{"formula": "CaY2Ge2", "sg": "P4/mbm, #127", "xc": "PET-OMat-S (machine-learned potential)", "lowest optical phonon at the zone centre (negative if imaginary) [cm⁻¹]": 87.85}
{"formula": "C15 ZrZn2", "case": "at 6 GPa", "xc": "SCAN", "volume [Å³ per atom]": 15.5, "experiment": "ZrZn2 (Fd-3m) at ambient pressure: volume = 16.86 Å³/atom (diffraction)"}